alpha-quartz GeO2 (P3121) / HSEsol / average volume per atom: 14 Å3/atom [experiment: volume 13.54 Å³/atom (298 K, diffraction)]
Pb3(B3O7)(NO3) (Pnma) / r²SCAN / average volume per atom: 14 Å3/atom [experiment: volume 13.46 Å³/atom (293 K, diffraction)]